First-principles data

Q: What does DFT (PBE) give for RbF (Fm-3m) (+2% uniaxial strain along [110])?
A: The mean atomic volume is 23.1 Å³/atom.
In experiments on unstrained RbF (Fm-3m), the volume is 22.43 Å³/atom (diffraction).

Q: What does r2SCAN meta-GGA give for TaCo₂Al (No. 123) (NSP calculation)?
A: The mean atomic volume is 12.8 Å³/atom.

Task: estimate the DFT (PBEsol) result for AlGa₄ (No. 125).
Answer: mean atomic volume 18.3 Å³/atom

Q: What does PET-OMAD-S+D3(BJ) (machine-learned potential) give for WMoS₂Te₂ (No. 156)?
A: The mean atomic volume is 19.4 Å³/atom.

Task: estimate the SevenNet-l3i5+D3(BJ) (machine-learned potential) result for Li2MgSb2O7 (I4/mmm).
Answer: mean atomic volume 11.5 Å³/atom

Task: estimate the DFT (PBEsol) result for zinc-blende GaAs (F-43m).
Answer: mean atomic volume 22.7 Å³/atom
Measurements on it find a volume of 22.59 Å³/atom (diffraction).

Task: estimate the GFN1-xTB (tight binding) result for metallic silver (No. 225) (external pressure of 5 GPa).
Answer: mean atomic volume 18.2 Å³/atom
As measured, Ag (Fm-3m) at ambient pressure has a volume of 16.87 Å³/atom (diffraction).

Task: estimate the DFT (PBEsol) result for Na₂TaNbO₆ (No. 123).
Answer: mean atomic volume 12.2 Å³/atom